DFT results

Task: estimate the DFT (PBE) result for scandium indium nitride (Sc₃In₂N₅) [Immm, No. 71] (remark: doubtful: it includes the strain energy of another functional's geometry).
Answer: E_f -0.95 eV per atom

Task: estimate the DFT (PBEsol) result for a neutral O vacancy (site 5 of 6) in MgZnO2 [P3m1] (36-atom cell).
Answer: average outward relaxation of the first-neighbor shell around the defect -0.091 Å and displacement d_max of the most displaced host atom 0.312 Å

Q: What does DFT (r2SCAN) give for the (110) facet of half-Heusler ZrCoBi (11.0-Å-thick slab)?
A: The calculated band-gap energy is 0.25 eV.

As measured, undoped Si (adamantine, Fd-3m) has a band gap of 1.12 eV (300 K).
Q: What does DFT (r2SCAN) give for aluminum on a lattice site (Al_Si) in silicon-I (with 6.25% aluminum)?
A: The calculated widest gap in the density of states around E_F is 0.526 eV and the calculated E_gap (HOMO-LUMO) is 0.000 eV.

Task: estimate the PW91 result for a substitutional antimony impurity at the mercury site (Sb_Hg) (next to 4 Te) in Cd₂Hg₂SeTe₃ [R3m, No. 160] (sublattice concentration 1/8) (remark: doubtful: it includes the strain energy of another functional's geometry).
Answer: substitution energy E_sub 1.09 eV

In the lab, HfO2 (phase not stated) shows a band gap of 5.65 eV (indirect).
Q: What does DFT (PBEsol) give for anatase hafnium oxide?
A: The calculated widest gap in the density of states around E_F is 4.479 eV and the calculated E_gap (HOMO-LUMO) is 4.479 eV.

Experimentally, InN (P63mc) has an electron affinity of 5.7 eV.
Q: What does HSEsol give for the (101̄0) facet of hexagonal indium nitride (9.2-Å-thick slab)?
A: The EA is 4.68 eV.

Experimentally, CuAlCr4S8 (orthorhombic distorted breathing pyrochlore, Imm2) has an ordered moment of 2.2 μB (for Cr, 2 K, powder neutron diffraction).
Q: What does DFT (PBE) give for CuAlCr4S8 [I-4m2]?
A: The largest atomic spin magnetic moment is 2.899 Bohr magnetons.

Task: estimate the DFT (PBE) result for the (112̄0) facet of iron tantalum nitride (FeTaN₂) [P6̄m2, No. 187] (8.8-Å-thick slab).
Answer: DOS within ~0.2 eV of E_F 0.456 states/eV per atom, spin polarisation of the electronic states near the Fermi level -50.28 % and largest atomic spin magnetic moment 2.608 Bohr magnetons

Task: estimate the rev-vdW-DF2 result for a neutral Mo vacancy in WMoS2Te2 [P3m1] (24-atom cell, from the pure elements).
Answer: formation enthalpy 3.44 eV

Task: estimate the PET-OMat-S (machine-learned potential) result for Ga3P2As [Imm2].
Answer: E_f -0.39 eV per atom

Q: What does PET-MAD-S 1.6 (machine-learned potential) give for the (112̄0) facet of yttrium scandium indium nitride (Y₂ScInN₄) [R3m, No. 160] (5.0-Å-thick slab)?
A: The surface formation energy is 2.51 J m⁻².

Experimentally, SiO2 (amorphous) has an ionisation energy of 9.4 eV.
Q: What does DFT (PBEsol) give for the (100) facet of stishovite (silica) [P4₂/mnm, No. 136] (10.5-Å-thick slab)?
A: The VBM depth below vacuum is 8.60 eV.

Q: What does LDA (VWN) give for the (110) surface of CoNi [P4/mmm] (6.9 Å film)?
A: The DOS within ~0.2 eV of E_F is 1.412 states/eV per atom, the spin polarisation of the electronic states near the Fermi level is -73.85 % and the largest atomic spin magnetic moment is 1.811 Bohr magnetons.

Task: estimate the DFT (r2SCAN) result for InGaAl₂ intermetallic [Pm, No. 6].
Answer: E_f 0.16 eV per atom

Task: estimate the PET-OMat-S (machine-learned potential) result for Ag₂CuAl intermetallic [P3m1, No. 156].
Answer: softest optical mode frequency at q = 0 (negative if unstable) 57.42 cm-1